Within HSE06, ordered Mg0.5Cd0.25Zn0.25Te [Pm] is found to have a density of 4.656 g/cm^3, a mean NN distance of 2.735 Å, a lattice parameter a of 7.848 Å, a b of 4.522 Å, a cell length c of 7.857 Å and a conventional unit cell angle β of 109.6 °. Pt5Ru2Al7 [Cmmm] was studied in PBEsol, where its cell volume per atom equals 13.9 Å³/atom. Within r2SCAN, Mn2FeGe3 [Cmmm] is found to have a formation energy per atom of -0.09 eV atom⁻¹. Ca2PtAu [Amm2] (+2.4% strain applied along the [100] axis) was studied in PBEsol, where its cell volume per atom equals 23.3 Å³/atom. wurtzite indium arsenide ([0001], [1-100] shear strain component = +4.5%) was studied in r2SCAN0 (remark: doubtful), where its theoretical bandgap equals 1.32 eV. As measured, InAs (wurtzite, P63mc) has a band gap of 0.44 eV (nanostructure, 300 K, polarized photocurrent spectroscopy). La2Ru3CoPb4 [P-4m2] was studied in HSE06, where its N(E) within ~0.2 eV of EF equals 0.405 states/eV per atom, its Voigt–Reuss–Hill shear modulus equals 31.20 GPa, its VRH-averaged elastic modulus E equals 84.38 GPa, its single-crystal elastic constant C11 equals 129.6 GPa, its single-crystal elastic constant C12 equals 84.02 GPa and its single-crystal elastic constant C13 equals 69.97 GPa. Pt3Cu3Al2 [Pmmm] was studied in PET-OMat-S (machine-learned potential), where its cell volume per atom equals 13.8 Å³/atom. AgSnSb [P3m1] was studied in PBEsol (remark: without LO-TO splitting), where its highest Γ-point phonon frequency equals 134 cm^-1.